D019 Fe3Ge (-3.6% equibiaxial strain in (0001)) was studied in DFT-LDA, where its volume per atom equals 10.5 Å^3/atom. Experimentally, unstrained Fe3Ge (P63/mmc) has a volume of 12.21 Å³/atom (diffraction).
Within Tersoff (force field), hexagonal-diamond Ge (+4.5% (11-20) biaxial strain, out-of-plane dimension fixed) is found to have a strain energy Es of 49.04 meV/atom and a half-trace of the in-plane stress tensor (compression negative) of 6.959 GPa.
Within HSE06 hybrid DFT, GaCoMn (I4mm, No. 107) is found to have a calculated E_gap of 0.00 eV.
Zn3Co4Mg (P4/mmm, No. 123) was studied in r²SCAN+rVV10, where its electronic density of states near the Fermi level (within about 0.2 eV) equals 0.713 states/eV per atom, its spin polarisation in the vicinity of the Fermi level equals -59.72 % and its largest single-site spin moment (m_max) equals 1.689 Bohr magnetons.
La4GeSi3 (Pmm2, No. 25) (+1.5% equibiaxial strain in (001)) was studied in r2SCAN meta-GGA, where its maximum first-shell La–neighbour separation r_max equals 3.346 angstrom and its relative change in the (001) interplanar spacing equals -0.847 %.
Within DFT (PBEsol), In5GaAs3Sb3 (Pmm2) is found to have a softest optical mode frequency at q = 0 (negative if unstable) of 27.60 cm^-1, a reflectance R at λ = 589 nm of 41.44 %, a RI at 589 nm of 3.904, a RI at 193 nm of 0.787 and an extinction coefficient at 193 nm of 2.129.
CdLi2SiS2Se2 (Cc, No. 9) (-0.75% equibiaxial strain in (001)) was studied in CHGNet 0.3.0 (machine-learned potential), where its strain energy Es equals 0.233 meV/atom and its half-trace of the in-plane stress tensor (compression negative) equals -0.203 GPa.
Within r²SCAN+D3(BJ), InSb3S2Te4 (Pm, No. 6) (-1% equibiaxial strain in (001)) is found to have a strain energy Es of 1.435 meV/atom and a half-trace of the in-plane stress tensor (compression negative) of -0.764 GPa.